First-principles data

We ran r2SCANh on HfZr<sub>2</sub>PbO<sub>8</sub> (space group #121) (at a pressure of 10 GPa) and found that its theoretical minimum direct band gap is 3.632 eV.
We ran BLYP on Cs<sub>2</sub>PbZn<sub>2</sub>Te<sub>4</sub> (space group #12) and found that its theoretical minimum direct band gap is 0.973 eV.
We ran HSE06 on normal spinel Mg<sub>2</sub>SnO<sub>4</sub> and found that its theoretical minimum direct band gap is 3.749 eV.
When CdO (space group #176) is calculated with r2SCAN, the theoretical minimum direct band gap is 0.499 eV. Measurements on CdO (Fm-3m) find a smallest direct gap of 2.28 eV (100 K, thermoreflectance).
We ran TASK on Al<sub>2</sub>PAsO<sub>8</sub> (space group #65) (at the lattice parameters of Al<sub>2</sub>PSbO<sub>8</sub>) and found that its theoretical minimum direct band gap is 2.247 eV.
We ran HSE06 on In<sub>2</sub>Al<sub>5</sub>Sb<sub>7</sub> (space group #160) (at the lattice parameters of In<sub>2</sub>Ga<sub>5</sub>Sb<sub>7</sub>) and found that its theoretical minimum direct band gap is 1.232 eV.
When ordered In<sub>0.5</sub>Al<sub>0.5</sub>P (space group #160) (under biaxial strain of +2% in the (11-20) plane) is calculated with r2SCAN+D4, the theoretical minimum direct band gap is 1.561 eV. In experiments on In0.5Al0.5P (alloy, F-43m), the smallest direct gap is 2.61 eV (film, 6e+17 carriers per cm³, p-type cladding layer in laser structure, photoreflectance).
When α-CaF<sub>2</sub> (ε<sub>biax</sub> = +3% in the (110) plane, all other strains zero) is calculated with revPBE0, the theoretical minimum direct band gap is 10.29 eV. As measured, unstrained CaF2 (Fm-3m) has a smallest direct gap of 12.1 eV (far-UV reflectance).